PET-OMat-S (machine-learned potential) predicts that LaHfNi [P4/nmm] has a shear modulus (Hill average) of 30.25 GPa, a Young's modulus (Hill average) of 80.28 GPa, an elastic constant C11 of 123.4 GPa, an elastic constant C12 of 56.18 GPa, an elastic constant C13 of 52.33 GPa and an elastic constant C33 of 126.6 GPa.
DFT-r2SCAN gives Zr2SbS [R3m] (on the lattice of Ti2SbS) a computed band gap of 0.00 eV.
TM predicts that Al₃Ni₂ intermetallic [Cmmm] has a density of states within about 0.2 eV of the Fermi level of 0.396 states/eV per atom.
DFT-HSE06 gives ScIr2Ga [Fm-3m] a formation energy of -1.01 eV per atom.
DFT-r2SCAN gives Zn7S5SeTe [R3m] a computed band gap of 0.00 eV.
DFT-PBEsol gives Sn₃Si₂Ge [Imm2] (-1.5% biaxial strain in the (001) plane) a volume of 26.8 Å³ per atom.
DFT-r2SCAN predicts that wolframite-type indium vanadate (-1.5% biaxial strain in the (100) plane) (remark: without LO-TO splitting) has a highest zone-center phonon of 836 cm⁻¹. As measured, unstrained InVO4 (Cmcm) has a highest zone-centre phonon of 918 cm⁻¹ (Raman).
DFT-PBEsol gives Ga3AlAs2Sb2 [R3m] (-2% uniaxial strain along [1-100]) a mean transverse strain of 0.544 %.